Calculated properties

SnNi8Sc3 (Cm), Sc_Ni^× defect (site 2 of 4), periodic cell with 36 atoms
functional: HSE06 hybrid DFT
density of states within about 0.4 eV of the Fermi level: 0.524 states/eV per atom

InSbTe2S (Cm)
functional: rVV10
volume: 31 Å³/atom

WPd12 (Im-3), (001) surface, 11.0 Å film
functional: HSE06 hybrid DFT
remark: doubtful: it includes the strain energy of another functional's geometry
surface energy: 1.6 J/m2

BiLa6As3Te2 (P-1), K_La defect (next to 3 As, 2 Bi and 1 Te), 1 in every 18 substituted
functional: HISS
density of states within about 0.4 eV of the Fermi level: 0.235 states/eV per atom

Si6Ge5Sn (Pm), V_Ge^× defect (site 2 of 5), 24-atom supercell, referenced to the pure elements
functional: DFT (PBEsol)
defect formation energy: 1.6 eV

InSc2N3 (C2/c), V_Sc^× defect (site 1 of 2), 36-atom supercell, referenced to the pure elements
functional: r2SCAN meta-GGA
defect formation energy: 9.9 eV

AuBa2O2Br (R-3m)
functional: HSE06 hybrid DFT
calculated smallest direct gap: 3.550 eV

Ca6SiGeO2 (Fm-3m)
functional: r2SCAN meta-GGA
calculated band gap: 0.2 eV
experiment: Ca6SiGeO2 (alloy, Pnma): band gap = 0.84 eV (diffuse reflectance)

GaCu3Hf2 (Fmmm), V_Hf^× defect (next to 8 Cu, 4 Ga and 2 Hf), periodic cell with 36 atoms
functional: DFT (PBEsol)
density of states within about 0.4 eV of the Fermi level: 0.627 states/eV per atom

Al4Cu3Ag2Ti (Cm), Cd_Ag defect (13-fold site), 1 in every 6 substituted
functional: DFT (PBEsol)
density of states within about 0.4 eV of the Fermi level: 0.512 states/eV per atom

Sc8Se (P-62m)
functional: PET-MAD-S 1.6 (machine-learned potential)
volume: 23 Å³/atom

Ni2CoNaO6 (C2/m), (1 0 0) slab, film thickness 9.3 Å
functional: HSE12s
calculated band gap: 1.9 eV

Al6Ca4O13 (I-43m), Ni_Al defect, 1 in every 12 substituted
functional: DD-RSH-CAM
calculated widest gap near the Fermi level: 7.861 eV
calculated gap between filled and empty levels: 7.861 eV
net spin moment of the cell: 3 μB
largest spin moment on one atom: 2.458 μB

Ta5Au (Cmmm), (100) surface, 5.1 Å film
functional: r2SCAN meta-GGA
density of states within about 0.2 eV of the Fermi level: 0.956 states/eV per atom

Ni5CuAg2Ru4 (Cm)
functional: HSE06 hybrid DFT
net moment: 1.0 μB/atom

InAgAuPd (I-4m2), (1 0 0) slab, film thickness 6.2 Å
functional: r2SCAN meta-GGA
work function: 4.4 eV